PdGa2I8 (C2/m): calculated and measured properties

### Volume
| source | value | notes |
|---|---|---|
| rev-vdW-DF2 | 38.86 Å³/atom | calculated |
| r²SCAN+rVV10 | 38.97 Å³/atom | calculated |
| measured | 39.67 Å³/atom | diffraction |